BaMg2Si2O7 (space group No. 15), -1% uniaxial strain along [100]; PET-OMAD-S (machine-learned potential); average volume per atom: 13.1 Å³ per atom; vs experimental value: unstrained BaMg2Si2O7 (C2/c): volume 13.19 Å³/atom (diffraction)